Calculated properties

[LDA] rhombohedral titanium aluminum oxide TiAl3O6 (space group R3, #146), under biaxial strain of +2.25% in the (0001) plane, other dimensions fixed: density of states within about 0.2 eV of the Fermi energy = 0.566 states/eV per atom, DOS spin polarization near EF = 100 %, highest spin moment of any atom = 1.009 Bohr magnetons
[PBE] orthorhombic titanium palladium germanide TiPdGe2 (space group Pmn21, #31), shear strain of +2.25% between the [001] and [100] directions: density of states within about 0.2 eV of the Fermi energy = 0.346 states/eV per atom
[PBEsol] tetragonal lead hafnium tin oxide Pb2HfSnO6 (space group P4/mmm, #123) (remark: doubtful): harmonic mean of the directional hole effective masses = 1.686 m_0
[RPBE] GeSb2Se4, sheet, +2% uniaxial strain in its plane, at right angles to a shortest lattice vector (remark: doubtful): IP = 4.76 eV
[PET-OMat-S (machine-learned potential)] WMoCo6 (space group P-6m2): formation energy from the elements = -0.08 eV/atom
[PBEsol] tetragonal ordered Sr0.5Ba0.5TiO3 (space group P4/mmm, #123), -1% biaxial strain parallel to (001): cell volume per atom = 12.0 Å³ per atom
[PET-OMat-S (machine-learned potential)] InGaAl2Sb4 (space group Cm): wavenumber of the lowest-lying optical phonon at the Brillouin zone centre (negative if imaginary) = 36.79 cm⁻¹
[rev-vdW-DF2] orthorhombic GeS (space group Cmcm, #63): cell volume per atom = 20.2 Å³ per atom [observed: GeS (Pnma): volume 20.48 Å³/atom (diffraction)]
[HSE06@PBE] MoSTe, isolated sheet, biaxial strain ε∥ = -1.5% (remark: doubtful): E_vac − E_CBM = 2.92 eV
[PBE] CrBiO4 (space group Cmcm): cell volume per atom = 13.2 Å³ per atom
[r²SCAN] monoclinic ordered Cd2P3I0.5Cl0.5 (space group C2, #5), -1.6% biaxial strain parallel to (010): CBM effective mass = 0.32 m_0
[PBEsol] hexagonal protactinium nitride PaN (space group P63mc, #186): formation energy from the elements = -1.18 eV/atom
[MACE-MPA-0 (machine-learned potential)] tetragonal intermetallic FeGa2 (space group P4/mmm, #123) (remark: without LO-TO splitting): ω_max(Γ) = 199 cm⁻¹
[HSE06] tetragonal ordered Ga0.8Al0.2As (space group I-4, #82): calculated Eg = 1.59 eV [observed: Ga0.8Al0.2As (alloy, F-43m): band gap 1.76 eV (film, low temperature, -400 mV bias, photocurrent onset)]
[SevenNet-l3i5 (machine-learned potential)] rhombohedral bismuth ruthenium iron oxide Bi2RuFeO6 (space group R3, #146), -4.5% biaxial strain parallel to (0001): cell volume per atom = 12.5 Å³ per atom
[MACE-MPA-0 (machine-learned potential)] monoclinic lithium copper oxide LiCuO (space group C2/c, #15), at 2.5 GPa: cell volume per atom = 11.6 Å³ per atom [observed: LiCuO (I4/mmm) at ambient pressure: volume 11.50 Å³/atom (diffraction)]
[rev-vdW-DF2] trigonal Ga2InBN4 (space group P3m1, #156), at 4 GPa: CBM effective mass = 0.20 m_0
[PBE+U] cubic sodium chromium cobalt oxide NaCr4Co3O12 (space group Im-3, #204): cell volume per atom = 10.0 Å³ per atom
[LDA] orthorhombic Ni3GeSi (space group Cmcm, #63) (remark: doubtful: it includes the strain energy of another functional's geometry): formation energy from the elements = -0.42 eV/atom
[r²SCAN] Sr5V2SbO10 (space group Cm): magnetic moment = 0.17 μ_B/atom
[revPBE] β-PdCu, -2% biaxial strain parallel to (001): cell volume per atom = 13.9 Å³ per atom [observed: unstrained PdCu (Pm-3m): volume 13.34 Å³/atom (diffraction)]
[LDA] trigonal gallium aluminum arsenide Ga2AlAs3 (space group P3m1, #156): cell volume per atom = 22.1 Å³ per atom
[PBE] tetragonal PbTiO3 (space group P4mm): harmonic mean of the directional hole effective masses = 0.457 m_0
[PET-MAD-S 1.6 (machine-learned potential)] TiSnSe4 (space group Imma), -2.25% biaxial strain in the (001) plane, other dimensions held: elastic strain energy = 7.699 meV per atom, average in-plane normal stress (+ tensile, − compressive) = -2.333 GPa
[AM05] tetragonal ordered Sc0.5Al0.5N (space group P4/mmm, #123): cell volume per atom = 10.0 Å³ per atom
[PBEsol] orthorhombic ordered Cd0.5Zn0.5Si2O5 (space group Amm2, #38): CBM effective mass = 0.40 m_0
[HSE03] GaS, sheet: calculated Eg^dir = 3.314 eV
[PBE+U] rhombohedral MnLiPO4 (space group R-3, #148) (remark: not the ground state): highest spin moment of any atom = 4.531 Bohr magnetons [observed: MnLiPO4 (Pnma): ordered moment 4.29 μB (for Mn)]
[SevenNet-0 (machine-learned potential)] tetragonal strontium lead tin oxide Sr2PbSnO6 (space group P4/mmm, #123): cell volume per atom = 14.8 Å³ per atom
[WC] tetragonal ordered Sn0.2Si0.3Ge0.5 (space group I-4m2, #119), under biaxial strain of +3% in the (100) plane, other dimensions fixed: elastic strain energy = 19.82 meV per atom, average in-plane normal stress (+ tensile, − compressive) = 3.967 GPa
[PBE+D3] rhombohedral B2Al5P2As5 (space group R3m, #160): cell volume per atom = 19.8 Å³ per atom
[PBE] orthorhombic ordered Ta0.25Nb0.75Sb (space group Pmm2, #25): Hill-averaged shear modulus GH = 58.94 GPa, polycrystalline Young's modulus (Hill) = 153.3 GPa, Voigt-Reuss-Hill Poisson ratio ν_VRH = 0.301, longitudinal sound velocity vl (polycrystalline) = 4.748 km/s, transverse elastic wave velocity in the polycrystal = 2.535 km/s, elastic-constant Debye temperature TD = 303.5 K